Computed values

crystal & symmetry & case & theory & remark & result & measured \\
\hline
scandium oxide & Pbca, orthorhombic & (100)-plane biaxial strain: +1.2% & DFT-PBEsol & - & hole mass (harmonic mean over directions) 1.424 m_e; energy relative to the unstrained cell 3.039 meV/atom; mean in-plane stress, positive in tension 3.534 GPa & - \\
TaCo & Immm, orthorhombic & - & PET-OMat-S (machine-learned potential) & - & shear modulus (Hill average) 66.40 GPa; Young's modulus (Hill average) 181.1 GPa; energy relative to the Pnma structure 61.89 meV/atom; Poisson's ratio (Hill average) 0.364; longitudinal speed of sound in a polycrystal 4.747 km/s; transverse speed of sound in a polycrystal 2.197 km/s & - \\
Ni$_{2}$In$_{3}$Bi & Fmm2, orthorhombic & at the lattice parameters of Ag$_{2}$In$_{3}$Bi & DFT-HSE06 & doubtful: this method may have relaxed the cell to another structure than the given one & density of states within about 0.2 eV of the Fermi level 0.433 states/eV per atom & - \\
CdGeTeO$_{6}$ & P-31m, trigonal & (0001)-plane biaxial strain: -1.5% & r2SCAN+D3(BJ) & - & energy relative to the unstrained cell 6.784 meV/atom; mean in-plane stress, positive in tension -5.693 GPa & - \\
Ga$_{2}$PN & Amm2, orthorhombic & - & DFT-r2SCAN & doubtful: it includes the strain energy of another functional's geometry & formation energy -0.03 eV per atom & - \\
B-Ta2O5 & C2/c & +2.25% uniaxial strain along [100] & DFT-r2SCAN & - & volume 12.1 Å³ per atom & unstrained Ta2O5 (Pmmm): volume 12.73 Å³/atom (diffraction) \\
BaZnSb$_{2}$ & P4/nmm, tetragonal & +2.4% biaxial (001) strain at constant perpendicular cell length & DFT-HSE06 & - & computed band gap 0.00 eV & - \\
Ni$_{3}$Cu & Pmmn, orthorhombic & - & DFT-r2SCAN & - & volume 10.7 Å³ per atom & - \\
Fe$_{4}$PtNi & P6/mmm, hexagonal & (0001)-plane biaxial strain: -1% & PBEsol+DMFT & - & largest lasting moment of a d shell in the paramagnet 1.635 μB; largest instantaneous moment of a d shell 2.284 μB & - \\
PbHgZn2Te4 & P3m1 & - & PET-MAD-S 1.6 (machine-learned potential) & - & formation energy -0.38 eV per atom & - \\
cesium dichlorobromide & P6$_{3}$/mmc, hexagonal & (0001)-plane biaxial strain: +2% & DFT-PBEsol & - & electron effective mass 1.80 electron masses & - \\
ordered Ge$_{0.375}$Si$_{0.625}$ & Fmm2, orthorhombic & - & DFT-r2SCAN & - & computed smallest direct gap 0.856 eV & - \\
CoNiRu$_{6}$ & Cmmm, orthorhombic & - & DFT-HSE06 & - & density of states within about 0.2 eV of the Fermi level 0.644 states/eV per atom; spin polarisation near the Fermi level -6.41 %; largest spin moment on one atom 2.259 μB & - \\
ordered Ta$_{0.5}$Nb$_{0.5}$W & Fm-3m, cubic & - & DFT-PBEsol & - & elastic constant C44 71.02 GPa; Poisson's ratio (Hill average) 0.354; longitudinal speed of sound in a polycrystal 4.786 km/s; transverse speed of sound in a polycrystal 2.276 km/s; elastic Debye temperature 299.6 K & - \\
HfPd9Sn2 & P4/mmm & - & DFT-PBEsol & - & bulk modulus 186 GPa & - \\
HfTiGe & P4/nmm, tetragonal & (110)-plane biaxial strain: +2% & PET-OMAD-S (machine-learned potential) & - & volume 17.8 Å³ per atom & - \\
C8H7ClO2Ru & P-1 & +2% biaxial strain in the (001) plane & r2SCAN+D3(BJ) & - & lattice constant a 6.871 Å; lattice constant b 7.718 Å; lattice constant c 9.315 Å; density 2.002 g/cm³; mean distance to the nearest neighbour 1.225 Å; shortest distance from Ru to its first shell of neighbours 1.860 Å & - \\
Co3Pd2 & P-3m1 & - & BEEF-vdW & - & density of states within about 0.2 eV of the Fermi level 0.998 states/eV per atom; spin polarisation near the Fermi level -45.68 %; largest spin moment on one atom 1.805 μB & - \\
Cs2NaSbO4 & I-4 & at 1.5 GPa & DFT-HSE06 & - & volume 21.1 Å³ per atom & - \\
Mg12Zn2In3Ga & P-6 & +3% biaxial strain in the (10-10) plane & DFT-r2SCAN & - & density of states within about 0.4 eV of the Fermi level 0.370 states/eV per atom; energy relative to the unstrained cell 9.292 meV/atom; mean in-plane stress, positive in tension 2.190 GPa & - \\
Co5Ga3 & Cmmm & - & rMS-RPBEl & - & density of states within about 0.2 eV of the Fermi level 0.480 states/eV per atom; spin polarisation near the Fermi level -12.13 %; largest spin moment on one atom 2.044 μB & - \\
Mn$_{2}$FeAs & F-43m, cubic & +3% biaxial (110) strain at constant perpendicular cell length & DFT-PBEsol & doubtful & magnetic moment 0.75 μB per atom & - \\
Cr$_{3}$Rh$_{13}$ & Amm2, orthorhombic & at 16 GPa & BLYP & - & magnetic moment 0.12 μB per atom & - \\
AgAlGeO$_{4}$ & I-4, tetragonal & (001)-plane biaxial strain: +1.2% & DD-PBE0 & - & computed band gap 3.38 eV & - \\